Computed values

Within r2SCAN, a (010)-oriented surface of lanthanum bismuth telluride (La3Bi2Te) (Immm) is found to have a work function Φ of 3.03 eV. Within r2SCAN, barium lanthanum tantalum oxide (Ba2LaTaO6) (C2/m) is found to have a V/N of 16.2 Å³ per atom. A (21-1)-oriented surface of scandium technetium silicide (Sc2Tc3Si4) (P21/c) was studied in r2SCAN, where its work function Φ equals 4.24 eV. Within r2SCAN+rVV10, the cubic BaSnO3 (100) surface (atoms: as cut) (remark: from the mean of two faces 2.7 eV apart) is found to have an IE (semilocal DFT) of 4.76 eV and a semilocal electron affinity χ = E_vac − EC of 3.09 eV. Measurements on BaSnO3 (Pm-3m) find an ionisation energy of 7.01 eV and an electron affinity of 3.91 eV. Within r2SCAN, palladium thallium germanide (Pd7TlGe2) (I4/mmm) is found to have a shear modulus of 45 GPa and a Young's modulus of 123 GPa. Within the study of adsorption in HSE06+D4 (starting from r2SCAN's structures), the HfSiO4 (100) surface (I41/amd) is found to have an adsorption energy E_ads of CO calculated using HSE06 with the D4 dispersion correction of -0.55 eV, an adsorption energy E_ads of H2O calculated using HSE06 with the D4 dispersion correction of -1.11 eV and an adsorption energy of CO relative to that of H2O at the HSE06-D4 level of 0.56 eV. The (01-12) surface of Sc17TiB36 (R-3m) was studied in r2SCAN, where its work function Φ equals 3.75 eV. A (001)-oriented surface of strontium tantalum niobium oxide (SrTa2Nb2O6) (P4/mmm) was studied in r2SCAN, where its work function Φ equals 2.64 eV. the intermetallic HfNi4Au (111) surface (F-43m) (nonmagnetic calculation) was studied in PBEsol, where its γ_surf equals 2.36 J/m². magnesium cadmium sulfide (MgCd2S3) (Cmc21) was studied in HSE06, where its HSE06 bulk modulus equals 59 GPa, its shear modulus calculated with the HSE06 hybrid functional equals 19 GPa and its Young's modulus calculated with HSE06 equals 52 GPa. Within r2SCAN, the Zn16Se15Br (010) surface (Cm) is found to have a γ_surf of 0.17 J/m². Within r2SCAN, a dilute Se impurity in titanium tantalum carbide (TiTaC2) (R-3m) is found to have an E_sol(Se_C) of 1.94 eV, a solution energy of Se on the C site at saturation of 3.39 eV and a relaxation volume of Se on the C site of 13.5 Å³. ZnGeTeO6 (P42nm) was studied in HSE06, where its calculated E_gap equals 2.75 eV. Within r2SCAN, HfZr (P-6m2) is found to have a surface energy of the most stable facet and termination of 1.74 J/m² and a work function ϕ of the energetically favoured termination of the easiest-to-form crystal face of 3.11 eV. intermetallic DyMg3 (Fm-3m) was studied in r2SCAN, where its V/N equals 24.2 Å³ per atom. Experiment gives it a volume of 23.99 Å³/atom (diffraction). Within r2SCAN, a (100)-oriented surface of strontium nickel germanide (SrNiGe3) (I4mm) (nonmagnetic calculation) is found to have a γ_surf of 0.80 J/m². the Y2Co2Si2C (001) surface (C2/m) was studied in r2SCAN, where its work function Φ equals 3.12 eV. Within r2SCAN+rVV10, scandium niobium oxide (Sc11Nb3O24) (P1) is found to have a ΔHf of -3.67 eV per atom. A (11-1)-oriented surface of barium lanthanum oxide (Ba3LaO4) (C2/m) was studied in r2SCAN, where its work function Φ equals 2.27 eV. Within r2SCAN+rVV10, wurtzite SiC is found to have a m*_DOS,e of 0.57 mₑ, a valence-band DOS effective mass of 1.99 mₑ, a lightest principal electron mass of 0.26 mₑ, an effective electron mass mn* in the direction of largest mass of 0.43 mₑ, a magnitude of the exchange splitting of the conduction band edge of 0.00 eV and a closest approach in energy of the top valence band to the next lower band around the VBM of 0.00 eV. When SiC (α, wurtzite, P63mc) is measured, the electron mass is 0.6 m_e. zinc indium oxide (Zn4In2O7) (P63/mmc) was studied in r2SCAN, where its V/N equals 12.6 Å³ per atom. Within r2SCAN, a dilute Sn impurity in Co6Ge2Si (Amm2) is found to have a ΔH_sol(Sn) of 0.91 eV, a Sn solution enthalpy at saturation of 0.91 eV and a ΔV per Sn atom of 7.4 Å³. Within r2SCAN, the La2B4O9 (100) surface (P-1) is found to have a γ_surf of 0.84 J/m². Within RPBE, a (100)-oriented surface of calcium palladium silicide (Ca4Pd4Si3) (C2/c) is found to have an E_ads(H) from RPBE of -0.56 eV, an E_ads(S) from RPBE of -2.273 eV and a RPBE adsorption energy of H relative to that of S of 1.72 eV. lithium nitride (LiN3) (C2/m) was studied in r2SCAN+rVV10, without spin-orbit coupling, averaged at 300 K, over all directions, where its ⟨mh*⟩ equals 1.95 mₑ. The (110) surface of NbGaSi (Fdd2) (slab: large) was studied in RPBE, where its E_ads(O) from RPBE equals -1.111 eV. D0a TaNi3 was studied in RPA on RPBE's orbitals, for r2SCAN's lowest face, where its surface formation energy calculated within the random-phase approximation (RPA) equals 2.63 J/m². Within derived from HSE06, and from the study of self-trapping (r2SCAN, with the carrier's self-interaction removed), with any spin-orbit correction, K3BrCl2 (P-3m1) is found to have a calculated band gap (including any spin-orbit correction) minus the self-trapped hole level depth of 2.97 eV. Within r2SCAN+rVV10, a (101)-oriented surface of copper tantalum sulfide (CuTaS3) (Pnma) is found to have a γ_surf of 0.46 J/m². Within r2SCAN, intermetallic Li2Pd3Pb3 (P63/mcm) is found to have a V/N of 19.8 Å³ per atom. The (110) surface of CaNiGe2 (Cmcm) (no spin) was studied in r2SCAN, where its γ_surf equals 0.94 J/m². Fe5Ir (Cmmm) was studied in r2SCAN, where its ρ_calc equals 10.53 g/cm3, its energy above the convex hull of competing phases equals 7 meV/atom and its Fermi-level density of states equals 0.55 per eV per atom.